Crystal & Symmetry & Case & experimental value & Theory & Remark & Calculated bandgap energy [eV] \\
\hline
MoVS2Se2 & P3m1 & at 1 GPa & - & r2SCAN+D3(BJ) & - & 0.00 \\
α-PbO2 & Pbcn & under uniaxial strain of +1% in the [100] direction, other dimensions fixed & unstrained PbO2 (β, P42/mnm): optical gap = 1.7 eV & HSE12+SOC & - & 0.77 \\
tetragonal cobalt niobium silicide (Co2NbSi2) & I4/mmm & same cell size and shape as Co2HfSi2 & - & DFT-HSE06 & - & 0.00 \\
tetragonal MgSn2S2Se & I4/mmm & same cell size and shape as MgPb2S2Se & - & DFT-HSE06 & - & 1.06 \\
ScAgW2O8 & I-4m2 & at 7.5 GPa & - & TASK & - & 1.72 \\
cubic Mo-Rh-Al compound Mo6RhAl & Pm-3 & - & - & DFT-HSE06 & - & 0.00 \\
trigonal Cd3S2Te & P3m1 & - & - & DFT-HSE06 & - & 0.76 \\
L12 TaRh3 & - & shear strain of +4.5% between the [110] and [001] directions & - & WC & - & 0.00 \\
tetragonal YBiO2I2 & P4mm & (001) biaxial strain, ε = +3% & - & DD-PBE0 & - & 2.67 \\
tetragonal MgBeSi2P4 & I-4 & - & - & DFT-HSE06 & - & 1.99 \\
triclinic IBr3 & P-1 & at 3 GPa & - & HSE06+D3 & - & 1.85 \\
monoclinic strontium tungsten oxide (Sr2WO5) & C2/c & (001) biaxial strain, ε = +2.4% & unstrained Sr2WO5 (Pna21): band gap = 4.0 eV (powder, UV-vis diffuse reflectance) & DSH & - & 4.97 \\
trigonal magnesium mercury zinc selenide (Mg3HgZn4Se8) & P3m1 & - & - & PBE0-1/3 & - & 2.78 \\
AgAlO2 & Pna21 & +4.5% uniaxial strain along [001] & unstrained AgAlO2 (Pna21): band gap = 2.95 eV (powder) & evGW@r2SCAN & - & 3.10 \\
rhombohedral Al5P2AsSb2 & R3m & - & - & DFT-HSE06 & - & 0.96 \\
vacancy-ordered double perovskite Cs2TeBr6 & Fm-3m & - & optical gap = 2.2 eV (optical) & DD-r2SCANH & - & 3.70 \\
MgTiCuZn & F-43m & +3% biaxial strain in the (110) plane & - & OFR2 & - & 0.00 \\
ZnReO3 & R-3 & - & - & GAM & - & 0.65 \\
YScAu2Ga2 & P-3m1 & on the lattice of YScCu2Ga2 & - & HSE03 & - & 0.00 \\
hexagonal CaZnOS & P63mc & +1.5% uniaxial strain parallel to [11-20] & unstrained CaZnOS (P63mc): band gap = 4.27 eV (powder, diffuse reflectance) & DFT-HSE06 & - & 4.00 \\
monoclinic Sn6Se2Te3S & C2 & - & - & TASK & doubtful: so small a gap may close between the k-points & 0.05 \\
W4Ti2C3Si3 & P3m1 & - & - & DFT-r2SCAN & - & 0.00 \\
cubic Ca6Pb2NF & Fm-3m & - & - & DFT-r2SCAN & - & 0.42 \\
monoclinic InAl2P2Sb & Cm & - & - & SOGGA11-X & - & 3.40 \\
MgHfIrGa & F-43m & - & - & vdW-DF3-opt1 & - & 0.97 \\
orthorhombic Ba-Ga-Sn compound Ba2Ga3Sn & Pmm2 & - & - & DFT-HSE06 & - & 0.00 \\
hexagonal Ge3SnC4 & P-6m2 & - & - & rev-vdW-DF2 & - & 0.74 \\
orthorhombic Hg4S3Se & Pmn21 & - & - & DFT-r2SCAN & - & 0.00 \\
monoclinic Ba-Zn-Cd compound BaZnCd & C2/m & - & - & DFT-HSE06 & - & 0.00 \\
Sn2PbZnSeTe3 & Amm2 & - & - & DFT-HSE06 & - & 0.22 \\
zinc blende SiGe & - & -0.5% uniaxial strain parallel to [110] & Si0.5Ge0.5 (alloy, amorphous): optical gap = 1.45 eV (film, hydrogenated a-Si,Ge:H, about 50 at.% Ge, glow discharge, Tauc plot) & DFT-HSE06 & - & 1.08 \\
Zr4InGa & C2/m & - & - & HSE12s+SOC & - & 0.00 \\